DFT results

Fe<sub>2</sub>CoSn (space group F-43m) by r2SCAN => crystal density 9.022 g/cc, mean nearest-neighbour distance 2.586 Å, a-axis lattice constant 5.972 Å, mean Sn-site bond distance (CN = 8) 2.586 Å
cubic perovskite calcium zirconate by r2SCAN => crystal density 4.283 g/cc, mean nearest-neighbour distance 2.226 Å, a-axis lattice constant 4.112 Å, mean Zr-site bond distance (CN = 6) 2.056 Å; vs lab value: a = 4.02 Å (diffraction); CaZrO3 (perovskite type, Pnma): density = 4.621 g/cm³ (X-ray cell volume)
NaAcPb2Se4 (space group I4/mmm) by r2SCAN => crystal density 6.820 g/cc, mean nearest-neighbour distance 3.099 Å, a-axis lattice constant 6.199 Å, cell length c 12.42 Å, average bond length from Se to its 6 closest atoms 3.101 Å
Sr2YScAg2Se6 (space group Cm) by PBEsol => crystal density 5.671 g/cc, mean nearest-neighbour distance 2.739 Å, a-axis lattice constant 17.70 Å, lattice parameter b 4.023 Å, cell length c 8.413 Å, β (conventional cell) 102.5 deg